Simulation summary

ordered Ge₀.₇₅Si₀.₂₅ (P3m1), Bi on the Si site (Bi_Si) (site 1 of 4), on 1 of 12 sublattice sites
functional: r²SCAN
a-axis lattice constant: 3.989 Å
cell parameter along the c axis: 26.06 Å
average distance from the dopant site to its 4 nearest neighbors: 2.714 Å
relative change in volume per atom: 1.841 %

As1 In4 N2 P1 (P4̄2m), Si on the P site (Si_P), on 1 of 4 sublattice sites
functional: r²SCAN
a-axis lattice constant: 5.471 Å
cell parameter along the c axis: 5.585 Å
average distance from the dopant site to its 4 nearest neighbors: 2.545 Å
relative change in volume per atom: 0.492 %

La3Mn2Sb3O14 (R-3m)
functional: r²SCAN
a-axis lattice constant: 7.566 Å
cell parameter along the c axis: 17.77 Å
experiment: a = 7.539, c = 17.789 Å (295 K, X-ray powder diffraction)

ordered Mg₀.₂₅Cd₀.₅Zn₀.₂₅Te (C2), I on the Te site (I_Te) (site 1 of 5), on 1 of 16 sublattice sites
functional: r²SCAN
a-axis lattice constant: 14.38 Å
unit-cell parameter b: 6.462 Å
cell parameter along the c axis: 12.94 Å
average distance from the dopant site to its 4 nearest neighbors: 3.036 Å
relative change in volume per atom: 1.929 %

Al8 Cu1 Ir1 Pt2 (C222)
functional: r²SCAN
a-axis lattice constant: 5.247 Å
unit-cell parameter b: 8.385 Å
cell parameter along the c axis: 8.547 Å

NiAs-type BaO, Br on the O site (Br_O), x_Br = 6.25%
functional: r²SCAN
a-axis lattice constant: 3.836 Å
cell parameter along the c axis: 6.747 Å
average distance from the dopant site to its 6 nearest neighbors: 3.079 Å
relative change in volume per atom: 4.845 %

CuBS2 (I-42d), Ru substituting for Cu, 1 in 10
functional: r²SCAN
a-axis lattice constant: 5.017 Å
cell parameter along the c axis: 8.953 Å
average distance from the dopant site to its 4 nearest neighbors: 2.292 Å
relative change in volume per atom: 0.190 %

As2Te3 (P-1), Bi substituting for Te (6-fold site), 1 in 21
functional: rVV10
a-axis lattice constant: 4.155 Å
unit-cell parameter b: 4.165 Å
cell parameter along the c axis: 10.18 Å
average distance from the dopant site to its 6 nearest neighbors: 3.031 Å
relative change in volume per atom: -0.054 %

Pt1 Sc6 Se2 (P6̄2m)
functional: r²SCAN
a-axis lattice constant: 7.514 Å
cell parameter along the c axis: 3.718 Å

Sn5Ge7 (P-4m2), P substituting for Ge (site 4 of 4), 1 in 14
functional: r²SCAN
a-axis lattice constant: 4.291 Å
cell parameter along the c axis: 18.14 Å
average distance from the dopant site to its 4 nearest neighbors: 2.624 Å
relative change in volume per atom: 0.088 %

Ir1 Rh2 Zn1 (I4̄m2)
functional: r²SCAN
a-axis lattice constant: 3.811 Å
cell parameter along the c axis: 7.554 Å

Fe1 Ta1 (Pm3̄m)
functional: r²SCAN
a-axis lattice constant: 3.062 Å